First-principles data

CrCaF4 [I4/mcm, #140], neutral F-site vacancy, 24-atom host supercell by HSEsol => calculated maximum bandgap in the neighbourhood of the Fermi energy 1.947 eV, calculated E_LUMO − E_HOMO 1.947 eV, total spin magnetic moment of the cell 17 μ_B, largest local magnetic moment (spin contribution) 4.083 μ_B
GeSi3O8 [C2, #5], neutral O-site vacancy (site 4 of 4), 24-atom host supercell by HSE06@PBE => calculated maximum bandgap in the neighbourhood of the Fermi energy 6.146 eV, calculated E_LUMO − E_HOMO 6.146 eV
Al5P2As3 [R3m, #160] by PBE => calculated maximum bandgap in the neighbourhood of the Fermi energy 1.373 eV, calculated E_LUMO − E_HOMO 1.373 eV
AlGaAs2 [P1, #1] by HSE06@PBE => calculated maximum bandgap in the neighbourhood of the Fermi energy 1.965 eV, calculated E_LUMO − E_HOMO 1.965 eV
H4CoO2Cl2 [C2/m, #12], Te atom occupying a Cl lattice site, 25% Te substitution by MS2 => calculated maximum bandgap in the neighbourhood of the Fermi energy 0.631 eV, calculated E_LUMO − E_HOMO 0.000 eV
AlGaIn2N4 [Pm, #6] by PBEsol => calculated maximum bandgap in the neighbourhood of the Fermi energy 0.758 eV, calculated E_LUMO − E_HOMO 0.758 eV
SiGe5N8 [Pm, #6], neutral N-site vacancy (site 2 of 8), 28-atom host supercell by HSEsol => calculated maximum bandgap in the neighbourhood of the Fermi energy 1.307 eV, calculated E_LUMO − E_HOMO 0.990 eV, total spin magnetic moment of the cell 1 μ_B, largest local magnetic moment (spin contribution) 0.218 μ_B
CdInAlO4 [R3m], neutral Cd vacancy, 28-atom cell by AM05 => calculated maximum bandgap in the neighbourhood of the Fermi energy 1.094 eV, calculated E_LUMO − E_HOMO 0.000 eV
InAlGaP2As [Cm, #8], Te atom occupying a P lattice site (next to 2 Al and 2 Ga), substituted fraction x = 1/12 by PBE+D3(BJ) => calculated maximum bandgap in the neighbourhood of the Fermi energy 0.892 eV, calculated E_LUMO − E_HOMO 0.000 eV
NaH6Al3Se2O14 [R-3m, #166], neutral Se interstitial, 26-atom host supercell by HSE06@PBE => calculated maximum bandgap in the neighbourhood of the Fermi energy 3.352 eV, calculated E_LUMO − E_HOMO 3.352 eV
NbTaLi2O6 [R3, #146] by HSE06@PBE => calculated maximum bandgap in the neighbourhood of the Fermi energy 5.511 eV, calculated E_LUMO − E_HOMO 5.511 eV
2H-molybdenum diselenide, neutral Se-on-Mo antisite, 24-atom host supercell by LDA (remark: doubtful) => calculated maximum bandgap in the neighbourhood of the Fermi energy 0.282 eV [experimental value: undoped MoSe2 (layer-type, P63/mmc): band gap 1.1 eV]
TiZr3O8 [I-42m, #121], Hf atom occupying a Zr lattice site (8-fold site), substituted fraction x = 1/12 by PBEsol => calculated maximum bandgap in the neighbourhood of the Fermi energy 3.385 eV, calculated E_LUMO − E_HOMO 3.385 eV
stannite Cu2CdSnSe4 [I-42m], neutral Sn vacancy, 32-atom cell by B3LYP => calculated maximum bandgap in the neighbourhood of the Fermi energy 0.250 eV, calculated E_LUMO − E_HOMO 0.000 eV [experimental value: undoped Cu2CdSnSe4 (stannite, I-42m): band gap 0.94 eV (300 K, direct, average or recommended value)]
GaIn3Te2Se2 [P3m1, #156], neutral Te-site vacancy (next to 3 Ga), 32-atom host supercell by HSE06@PBE => calculated maximum bandgap in the neighbourhood of the Fermi energy 0.347 eV, calculated E_LUMO − E_HOMO 0.347 eV
W2SSe3 [P3m1, #156], Cl atom occupying a Se lattice site (site 2 of 3), substituted fraction x = 1/12 by r2SCAN+D3(BJ) => calculated maximum bandgap in the neighbourhood of the Fermi energy 0.685 eV, calculated E_LUMO − E_HOMO 0.000 eV
Al3GaB2N6 [Cm, #8], Pb atom occupying an Al lattice site (site 3 of 3), substituted fraction x = 1/9 by r2SCAN => calculated maximum bandgap in the neighbourhood of the Fermi energy 1.922 eV, calculated E_LUMO − E_HOMO 0.558 eV
Zn2SSe [Pmn2_1, #31], Br atom occupying a S lattice site, substituted fraction x = 1/8 by PBEsol => calculated maximum bandgap in the neighbourhood of the Fermi energy 1.387 eV, calculated E_LUMO − E_HOMO 0.000 eV
Cd3S2Se [P3m1, #156] by PBEsol0 => calculated maximum bandgap in the neighbourhood of the Fermi energy 2.263 eV, calculated E_LUMO − E_HOMO 2.263 eV
BN [P-6m2], C substituting for N (site 1 of 2), 12.5% C by rVV10 => calculated maximum bandgap in the neighbourhood of the Fermi energy 2.902 eV, calculated E_LUMO − E_HOMO 0.227 eV [experimental value: undoped BN (P-6m2): optical gap 6.04 eV (deep-UV cryogenic micro-photoluminescence of the exciton)]
Sn3HfO8 [Pmmm, #47], P atom occupying an O lattice site (site 3 of 4), substituted fraction x = 1/16 by HSE06@PBE => calculated maximum bandgap in the neighbourhood of the Fermi energy 1.262 eV, calculated E_LUMO − E_HOMO 1.262 eV, total spin magnetic moment of the cell 1 μ_B, largest local magnetic moment (spin contribution) 0.271 μ_B
cubic gallium nitride by HSE06@PBE => calculated maximum bandgap in the neighbourhood of the Fermi energy 3.032 eV, calculated E_LUMO − E_HOMO 3.032 eV [experimental value: band gap 3.28 eV (zinc blende, direct)]
Al3GaN4 [P3m1, #156], neutral Ga-on-Al antisite (site 1 of 3), biaxial ε∥ = +3% on (0001), 32 atoms/cell by LDA => calculated maximum bandgap in the neighbourhood of the Fermi energy 2.871 eV, calculated E_LUMO − E_HOMO 2.871 eV [experimental value: Al0.75Ga0.25N (alloy, wurtzite, P63mc): band gap 5.25 eV (film, 300 K, deep-UV photoluminescence)]
BiSnSbTe4, neutral Bi-on-Sb antisite in a sheet, 28-atom host supercell by HSE03 => calculated maximum bandgap in the neighbourhood of the Fermi energy 0.824 eV, calculated E_LUMO − E_HOMO 0.824 eV